Calculated properties

Compound, Symmetry, Case, Functional, Result, lab value
Rh₂Pd₃, "R-3m, No. 166", 4 GPa, r²SCAN, lattice constant a 2.724 angstrom; cell length c 33.21 angstrom; density 12.26 g/cm³; mean nearest-neighbour (NN) spacing 2.680 angstrom; smallest first-neighbour distance of rhodium 2.620 angstrom; longest Rh bond length in the first coordination shell 2.724 angstrom, -
Co₇GeSi₆, "P4/mmm, No. 123", -, GGA-PBEsol, lattice constant a 2.718 angstrom; cell length c 20.22 angstrom; density 7.263 g/cm³; mean nearest-neighbour (NN) spacing 2.384 angstrom, -
Ge₆Se₅Te, "C2/m, No. 12", -, r²SCAN, lattice constant a 17.64 angstrom; b-axis length 3.982 angstrom; cell length c 8.288 angstrom; density 5.604 g/cm³; mean nearest-neighbour (NN) spacing 2.679 angstrom; β angle of the conventional unit cell 102.8 deg, -
LiTaIrAl, "F-43m, No. 216", -, r²SCAN, lattice constant a 6.128 angstrom; density 11.75 g/cm³; mean nearest-neighbour (NN) spacing 2.654 angstrom, -
Cu₂ZnGeSTe₃, "Cm, No. 8", biaxially strained by -2.4% in the (001) plane, r²SCAN, lattice constant a 8.032 angstrom; b-axis length 8.104 angstrom; cell length c 7.163 angstrom; density 5.813 g/cm³; mean nearest-neighbour (NN) spacing 2.389 angstrom; smallest first-neighbour distance of copper 2.258 angstrom, -
ordered Y₂HfAs₂.₅P₀.₅, "Cm, No. 8", "ε_[010] = +2.4%, uniaxial", r²SCAN, lattice constant a 20.60 angstrom; b-axis length 4.070 angstrom; cell length c 6.851 angstrom; density 6.836 g/cm³; mean nearest-neighbour (NN) spacing 2.778 angstrom; smallest first-neighbour distance of yttrium 2.836 angstrom, -
ordered Zr₀.₂₅Ti₀.₇₅Se₃, "Cm, No. 8", "ε_[100] = +0.5%, uniaxial", HSE06+D3, lattice constant a 10.66 angstrom; b-axis length 7.173 angstrom; cell length c 10.22 angstrom; density 5.490 g/cm³; mean nearest-neighbour (NN) spacing 2.455 angstrom; smallest first-neighbour distance of zirconium 2.675 angstrom, -
RbSeO₂F, "P2₁/m, No. 11", -, HSE, lattice constant a 4.659 angstrom; b-axis length 6.332 angstrom; cell length c 7.599 angstrom; density 3.352 g/cm³; mean nearest-neighbour (NN) spacing 1.951 angstrom; β angle of the conventional unit cell 107.8 deg, -
HfZr₂PtAu₂Al₃, "Amm2, No. 38", biaxially strained by -1.5% in the (001) plane, r²SCAN, lattice constant a 4.039 angstrom; b-axis length 11.49 angstrom; cell length c 6.893 angstrom; density 10.70 g/cm³; mean nearest-neighbour (NN) spacing 2.656 angstrom; smallest first-neighbour distance of zirconium 2.793 angstrom, -
W₄IrPt₃, "Fmm2, No. 42", "ε_[010] = -1.6%, uniaxial", r²SCAN, lattice constant a 5.512 angstrom; b-axis length 8.817 angstrom; cell length c 9.925 angstrom; density 20.83 g/cm³; mean nearest-neighbour (NN) spacing 2.727 angstrom; smallest first-neighbour distance of tungsten 2.724 angstrom, -
hexagonal LiO, "P6₃/mmc, No. 194", "ε_[1-100] = +0.75%, uniaxial", HSE, lattice constant a 3.135 angstrom; cell length c 7.609 angstrom; density 2.365 g/cm³; mean nearest-neighbour (NN) spacing 1.774 angstrom; smallest first-neighbour distance of lithium 1.954 angstrom; longest Li bond length in the first coordination shell 2.156 angstrom, "unstrained LiO (hexagonal, P63/mmc): density 2.31 g/cm³ (298 K); unstrained LiO (P63/mmc): a = 3.164, c = 7.724 Å (diffraction)"
VNiAs, Pnma, +3% uniaxial strain along [100], r²SCAN, lattice constant a 6.346 angstrom; b-axis length 3.469 angstrom; cell length c 7.087 angstrom; density 7.857 g/cm³; mean nearest-neighbour (NN) spacing 2.363 angstrom; smallest first-neighbour distance of arsenic 2.277 angstrom, -
Ga3B3As4Sb2, P3m1, -, r²SCAN, lattice constant a 3.809 angstrom; cell length c 18.85 angstrom; density 5.503 g/cm³; mean nearest-neighbour (NN) spacing 2.252 angstrom, -
Y₂TiMoCSi₂, "Cm, No. 8", "Cm configuration, 100% heteroatomic pairs", r²SCAN, lattice constant a 11.13 angstrom; b-axis length 3.864 angstrom; cell length c 7.123 angstrom; density 5.169 g/cm³; mean nearest-neighbour (NN) spacing 2.317 angstrom, -
BaAgSb, "P-6m2, No. 187", -, r²SCAN, lattice constant a 4.847 angstrom; cell length c 14.11 angstrom; density 6.369 g/cm³; mean nearest-neighbour (NN) spacing 3.081 angstrom, -
BeAg₂SnSe₄, "I-4, No. 82", -, r²SCAN, lattice constant a 5.989 angstrom; cell length c 10.93 angstrom; density 5.585 g/cm³; mean nearest-neighbour (NN) spacing 2.388 angstrom, -
Rb₂AuCuSe₂, "C2/m, No. 12", -, GGA-PBEsol, lattice constant a 15.07 angstrom; b-axis length 5.079 angstrom; cell length c 5.225 angstrom; density 4.894 g/cm³; mean nearest-neighbour (NN) spacing 2.682 angstrom; β angle of the conventional unit cell 90.82 deg, -
MnCoNi₂Al₄, "P4/mmm, No. 123", -, GGA-PBEsol, lattice constant a 4.063 angstrom; cell length c 5.648 angstrom; density 6.042 g/cm³; mean nearest-neighbour (NN) spacing 2.463 angstrom, -
MgAu₂Ga, "P6₃/mmc, No. 194", -, r²SCAN, lattice constant a 4.382 angstrom; cell length c 8.688 angstrom; density 11.22 g/cm³; mean nearest-neighbour (NN) spacing 2.708 angstrom, "a = 4.402, c = 8.54 Å (297 K, X-ray diffraction)"
Hf₃RuRh₂, "P4/mmm, No. 123", 8 GPa, r²SCAN, lattice constant a 3.227 angstrom; cell length c 9.436 angstrom; density 14.23 g/cm³; mean nearest-neighbour (NN) spacing 2.768 angstrom; smallest first-neighbour distance of ruthenium 2.771 angstrom; longest Ru bond length in the first coordination shell 2.771 angstrom, -
Mn₆ZnSn, "Pm, No. 6", 2 GPa, GGA-PBEsol, lattice constant a 5.237 angstrom; b-axis length 4.167 angstrom; cell length c 5.278 angstrom; density 8.529 g/cm³; mean nearest-neighbour (NN) spacing 2.461 angstrom; smallest first-neighbour distance of zinc 2.560 angstrom, -
Nb3Se4, P63/m, -, r²SCAN, lattice constant a 10.12 angstrom; cell length c 3.477 angstrom; density 6.404 g/cm³; mean nearest-neighbour (NN) spacing 2.608 angstrom, "a = 10.007, c = 3.467 Å (diffraction)"
NbSnS₂Se₂, "R3m, No. 160", 3 GPa, r²SCAN+rVV10, lattice constant a 3.495 angstrom; cell length c 35.78 angstrom; density 5.708 g/cm³; mean nearest-neighbour (NN) spacing 2.568 angstrom, -
IrAg₇, "Fm-3m, No. 225", -, r²SCAN, lattice constant a 8.127 angstrom; density 11.72 g/cm³; mean nearest-neighbour (NN) spacing 2.873 angstrom; smallest first-neighbour distance of iridium 2.873 angstrom; longest Ir bond length in the first coordination shell 2.873 angstrom, -
D03 Fe₃Ge, -, -, GGA-PBEsol, lattice constant a 5.634 angstrom; density 8.919 g/cm³; mean nearest-neighbour (NN) spacing 2.440 angstrom; smallest first-neighbour distance of germanium 2.440 angstrom; longest Ge bond length in the first coordination shell 2.440 angstrom, "Fe3Ge (Fm-3m): a = 5.77 Å (nanostructure, HAADF-STEM)"
Co4Pd3, C2/m, spins ferromagnetic, GGA-PBEsol, lattice constant a 11.01 angstrom; b-axis length 2.624 angstrom; cell length c 6.358 angstrom; density 10.63 g/cm³; mean nearest-neighbour (NN) spacing 2.458 angstrom; β angle of the conventional unit cell 109.3 deg, -
SrCaF4, P4/mmm, -1% biaxial strain in the (001) plane, HSE, lattice constant a 3.942 angstrom; cell length c 17.10 angstrom; density 3.818 g/cm³; mean nearest-neighbour (NN) spacing 2.424 angstrom; smallest first-neighbour distance of strontium 2.473 angstrom; longest Sr bond length in the first coordination shell 2.475 angstrom, -
In2GaAlAs4, I-42m, -, r²SCAN, lattice constant a 5.875 angstrom; cell length c 11.83 angstrom; density 5.094 g/cm³; mean nearest-neighbour (NN) spacing 2.515 angstrom, -
Ca4TeSF4, Cmmm, +1.2% uniaxial strain along [010], r²SCAN, lattice constant a 5.419 angstrom; b-axis length 12.47 angstrom; cell length c 5.420 angstrom; density 3.590 g/cm³; mean nearest-neighbour (NN) spacing 2.514 angstrom; smallest first-neighbour distance of calcium 2.331 angstrom, -
AlS₂, "P-1, No. 2", -, r²SCAN+D3(BJ), lattice constant a 3.657 angstrom; b-axis length 5.161 angstrom; cell length c 7.337 angstrom; density 2.270 g/cm³; mean nearest-neighbour (NN) spacing 2.197 angstrom, -
TaNiGa, "Cmcm, No. 63", -, r²SCAN, lattice constant a 3.968 angstrom; b-axis length 10.92 angstrom; cell length c 3.921 angstrom; density 12.10 g/cm³; mean nearest-neighbour (NN) spacing 2.517 angstrom; smallest first-neighbour distance of tantalum 2.573 angstrom, -
CH₆F₆N₃As, "R-3m, No. 166", 3 GPa, r²SCAN+D3(BJ), lattice constant a 8.132 angstrom; cell length c 14.96 angstrom; density 2.896 g/cm³; relative volume variation -10.77 %, -